Nb3AlC2N2 [P3m1] was studied in GGA-PBEsol, where its volume per atom equals 12.8 A^3/atom.

chalcopyrite zinc germanium arsenide (+3.6% biaxial strain in the (001) plane) was studied in r²SCAN, where its length of lattice vector a equals 5.877 Å, its c lattice constant equals 10.82 Å, its mass per unit volume equals 5.115 g/cc, its mean nearest-neighbour distance equals 2.472 Å, its d_min(Ge–first shell) equals 2.465 Å and its longest Ge–neighbour distance in the first coordination sphere equals 2.465 Å. Measurements on unstrained ZnGeAs2 (chalcopyrite, I-42d) find a = 5.672, c = 11.153 Å (298 K) and a density of 5.325 g/cm³ (298 K, X-ray).

L12 Ni3Pd [Pm-3m] was studied in WC, where its total magnetic moment per atom equals 0.58 Bohr magnetons per atom. Experimentally, Ni0.75Pd0.25 (alloy, Fm-3m) has a saturation moment per atom of 0.59 μB.

MoO2I2 [C2/c] (at 6 GPa) was studied in optB88-vdW, where its calculated bandgap energy equals 0.00 eV.

AuMnS2 (gold manganese sulfide) [R-3m] (on the lattice of AuCoS2) was studied in TASK, where its DOS within ~0.2 eV of EF equals 0.436 states/eV per atom, its avg. Fermi velocity vF equals 3.263 10⁵ m/s, its spin polarisation near the Fermi level equals 53.34 % and its largest atomic spin magnetic moment equals 3.708 μB.

HfRu2Ga intermetallic [P4/mmm] was studied in HSE, where its calculated bandgap energy equals 0.00 eV.

Within DFT-LDA, Sr5Sb2OTe [P4/mmm] is found to have a directional harmonic mean hole mass ⟨1/mh*⟩⁻¹ of 0.193 m0.

Within GGA-PBEsol, SnBiF5 (tin bismuth fluoride) [C2/c] (remark: without LO-TO splitting) is found to have a highest Γ-point phonon frequency of 485 cm-1.

Within r²SCAN+D3(BJ), orthorhombic antimony sulfide (+1% uniaxial strain along [001]) is found to have an elastic strain energy of 0.278 meV per atom and an applied uniaxial stress (σ > 0 for tension) of 0.351 GPa.

Within GGA-PBEsol, Ti5Pt3 [Cmmm] is found to have a bulk modulus K of 185 GPa.

Ti3Pd5 intermetallic [P4/mmm] (-0.8% biaxial strain in the (110) plane) was studied in MEAM (force field), where its elastic strain energy equals 1.997 meV per atom and its mean in-plane stress σ∥ (positive = tensile) equals -2.680 GPa.

Mg2ZnO3 (magnesium zinc oxide) [P4/nmm] was studied in GGA-PBEsol, where its formation energy per atom equals -2.34 eV per atom.